Computed values

AlH3 (Pnnm) by HSE06@PBE -> theoretical direct band gap 4.452 eV; vs experiment: AlH3 (R-3c): optical gap 3.72 eV (powder, UV-vis diffuse reflectance absorption edge)
Mg3P2 (trimagnesium diphosphide) (No. 164) by r2SCAN -> mean atomic volume 19 Å³ per atom; vs experiment: Mg3P2 (Pn-3m): volume 20.75 Å³/atom (diffraction)
Ag2CuIn (No. 156), at 2 GPa by PBEsol -> density of electronic states g(E) within roughly 0.4 eV on either side of the Fermi level 0.296 states/eV per atom
Pt2Pd3RuSi3 (Pm), -2.25% uniaxial strain along [100] by revTPSS -> theoretical band gap 0.0 eV
ordered InP0.5Sb0.5 (No. 156) by PBE -> lattice constant a 4.439 angstrom, lattice constant c 7.332 angstrom, theoretical density 5.073 g/cc, nearest-neighbor distance averaged over all atoms 2.662 angstrom
Pd4In (No. 187) by PBEsol -> theoretical density 11.34 g/cc, nearest-neighbor distance averaged over all atoms 2.712 angstrom, lattice constant a 2.921 angstrom, lattice constant c 21.42 angstrom, average nearest-neighbor distance at the 12-coordinate Pd site 2.820 angstrom
Na3Gd3GaAs4 (No. 186) by PBE+U -> mean atomic volume 25 Å³ per atom
Nb2O3Se (No. 156), +1.5% (0001) biaxial strain by LDA -> theoretical band gap 0.0 eV
PdTa2S5Se, sheet, +3% uniaxial strain along the shortest lattice vector by PBEsol -> density of electronic states g(E) within roughly 0.2 eV on either side of the Fermi level 0.159 states/eV per atom, ΔE vs. the undeformed cell 8.984 meV per atom, in-plane uniaxial stress (+ tensile, − compressive) 2.851 N/m
Nb3Co2Ga (No. 227) by PBE -> net spin moment 0.0 Bohr magnetons per atom
Nb2CoCuSn2 (No. 156) by PBE -> ΔHf 0.0 eV atom⁻¹
Sr2MgOsO6 (No. 225), [110]–[001] shear strain: +2.25% by PBEsol -> net spin moment 0.2 Bohr magnetons per atom
ScAlBN3 (No. 156), in the GaAlBN3 lattice by PET-OMAD-S (machine-learned potential) -> wavenumber of the lowest-lying optical phonon at the Brillouin zone centre (negative if imaginary) -63.98 cm^-1
ordered Si0.5Ge0.5 (No. 166) by rSCAN -> ΔHf 0.0 eV atom⁻¹
TaNb3Co8 (R3m), -2% biaxial strain in the (0001) plane by PBE -> lattice constant a 4.657 angstrom, lattice constant c 23.61 angstrom, theoretical density 10.46 g/cc, nearest-neighbor distance averaged over all atoms 2.469 angstrom, minimum first-shell distance around Ta 2.735 angstrom, maximum first-shell Ta–neighbour separation r_max 2.922 angstrom
Ga5AlP6 (No. 8), ε_[010] = -2%, uniaxial by PBE -> maximum first-shell P–neighbour separation r_max 2.385 angstrom, average Poisson strain 0.436 %